Computed values

[DFT (r2SCAN)] NiCu4Al2 [R3m], (11-20) surface, 5.3 Å film: surface energy per unit area = 1.57 J/m2
[PET-MAD-S 1.6 (machine-learned potential)] Nb₄SbSe₈(001) [F4̄3m, cubic], d_slab = 5.3 Å: surface energy per unit area = 0.24 J/m2
[hybrid DFT (HSE06)] Zr2TiGeO8 [Cmm2], neutral Zr vacancy (site 2 of 2), 24-atom cell, from the pure elements: ΔE_f = 17.01 eV
[DFT-PBEsol] Ti₂VGe₆(001) [C222, orthorhombic], d_slab = 20.0 Å: density of states within about 0.2 eV of the Fermi energy = 0.556 states/eV per atom
[DFT (r2SCAN)] Ti₅Ru₆Al [Immm, orthorhombic]: atomic volume = 14.2 Å^3/atom
[DFT-PBEsol] MoWRu₄Ni₄ [Amm2, orthorhombic]: aggregate compressional wave velocity V_P = 6.036 km/s, S-wave velocity of the polycrystalline material = 3.115 km/s, Θ_D (elastic) = 445.8 K
[DFT (LDA)] Ga₂S₂Te [I4₁md, tetragonal], Bi incorporated on the S sublattice (BiS), 1-in-16 replacement (remark: doubtful: the moment doesn't fit the electron count, so bands are partly filled on this k-mesh): total spin moment m_s of the cell = 0.823 μ_B, largest local spin magnetic moment μ_spin = 0.084 μ_B
[r2SCAN+D3(BJ)] MgCdZnO3 [P63mc], neutral Zn interstitial, 48-atom cell, from the pure elements: ΔE_f = 2.20 eV
[rev-vdW-DF2] PbFAt [P4/nmm, tetragonal], nanosheet, 1-layer-thick film: ΔE_f = -1.53 eV atom⁻¹
[DFT-PBEsol] Sc2In2GaN5 [C2/m], (110) surface, 12.1 Å film: conduction band minimum below the vacuum level = 3.51 eV
[DFT-PBEsol] MnCuIn2 [P4/mmm]: calculated energy band gap = 0.00 eV
[HSE06+D3(BJ)] TaW₃S₆Se₂ [Pmm2, orthorhombic], As incorporated on the Se sublattice (AsSe), 1-in-4 replacement (remark: doubtful: it includes the strain energy of another functional's geometry): substitution energy = 1.85 eV
[DFT-PBEsol] Sr2SbBr, (001) film, about 10 Å thick ({100} on the underlying cubic axes), with P for the outermost Sb: nearest-neighbor distance averaged over all atoms = 3.111 angstrom, out-of-plane distance between the outermost atoms = 6.564 angstrom, minimum distance d_min from a substitution site to any atom in the rest of the slab = 2.922 angstrom
[MACE-MPA-0 (machine-learned potential)] AsP [P2₁/m, monoclinic], nanosheet, 1-layer-thick film (remark: doubtful: it includes the strain energy of another functional's geometry): ΔE_f = 0.07 eV atom⁻¹
[DFT-PBEsol] Y₂Cu₂O₂SeS [Imma, orthorhombic]: electron band mass = 0.27 m₀
[DFT (LDA)] vacancy-ordered double perovskite Cs₂HfBr₆(111) [Fm3̄m, cubic], d_slab = 12.4 Å: conduction band minimum below the vacuum level = 3.17 eV
[rVV10] Y₄Zn₃Ga [R3̄m, rhombohedral] (remark: doubtful: it includes the strain energy of another functional's geometry): ΔE_f = -0.44 eV atom⁻¹
[TPSS] In₂AlPAs₂(100) [I4̄m2, tetragonal], d_slab = 6.2 Å: calculated direct gap E_g,dir = 0.887 eV
[DFT (r2SCAN)] HfZr₃Sb₂As₂ [P3m1, trigonal], neutral Zr vacancy (VZr) (site 3 of 3), 32-atom supercell: mean outward relaxation of the nearest neighbours around the defect = -0.070 angstrom, maximum displacement of a host atom from its unrelaxed position = 0.083 angstrom
[optB88-vdW] RbSnTe₂S [P1̄, triclinic]: calculated energy band gap = 0.87 eV
[DFT-PBEsol] Mg₃ZnAl(001) [C2/m, monoclinic], d_slab = 8.3 Å: vacuum work function = 3.87 eV
[DFT (r2SCAN)] YbAu₂Si₂(100) [I4/mmm, tetragonal], d_slab = 6.4 Å (remark: doubtful): density of states within about 0.2 eV of the Fermi energy = 1.594 states/eV per atom
[DFT (r2SCAN)] K₂Li₂ThS₄ [C2/m, monoclinic] (remark: doubtful): electron band mass = 1.00 m₀
[hybrid DFT (HSE06)] La₂Cu₂Ga [C2/m, monoclinic], Au incorporated on the Cu sublattice (AuCu), 1-in-14 replacement: density of states within about 0.4 eV of the Fermi energy = 0.678 states/eV per atom
[DFT (LDA)] BZrN2Cl [I-4m2], (100) surface, 3.9 Å film (remark: doubtful: it includes the strain energy of another functional's geometry): surface energy per unit area = 0.67 J/m2
[optB88-vdW] Ba2LaNbO6 [C2/m], In substituting for Nb, 1 in 4 (remark: doubtful: it includes the strain energy of another functional's geometry): substitution energy = 7.98 eV
[hybrid DFT (HSE06)] Sc₁₀In₃Sb₃ [P6̄2m, hexagonal], Ti incorporated on the Sc sublattice (TiSc) (next to 3 In, 3 Sb and 2 Sc), 1-in-20 replacement: density of states within about 0.4 eV of the Fermi energy = 0.456 states/eV per atom, spin polarization ratio near the Fermi energy = 4.51 %, total spin moment m_s of the cell = 4.265 μ_B, largest local spin magnetic moment μ_spin = 1.415 μ_B
[r2SCAN+D3(BJ)-ATM] La₃AgO₆(110) [P2/m, monoclinic], d_slab = 6.4 Å: ionisation energy = 5.53 eV
[vdW-DF-C09] YPt₃Ni₂ [P6/mmm, hexagonal], neutral Ni vacancy (VNi), 36-atom supercell: density of states within about 0.4 eV of the Fermi energy = 0.904 states/eV per atom
[hybrid DFT (HSE06)] BaMgPt₂Zn [I4̄m2, tetragonal], Ir incorporated on the Pt sublattice (IrPt), 1-in-10 replacement: substitution energy = 1.44 eV
[DFT (r2SCAN)] MoNi3 [Pmmn]: a-axis lattice constant = 4.198 angstrom, unit-cell parameter b = 4.976 angstrom, c-axis length = 4.420 angstrom, density = 9.784 g/cm^3, nearest-neighbor distance averaged over all atoms = 2.481 angstrom, closest atom–atom distance = 2.474 angstrom; vs experiment: a = 4.228, b = 5.064, c = 4.448 Å (diffraction, on the paper's own axes)
[DFT (r2SCAN)] CsK₄CuO₂Se [P4/mmm, tetragonal], F incorporated on the O sublattice (FO), 1-in-8 replacement: a-axis lattice constant = 5.325 angstrom, c-axis length = 9.328 angstrom, mean separation between the doped site and its nearest neighbour (NN) = 1.882 angstrom, per-atom volume change ΔV/V_0 = 0.987 %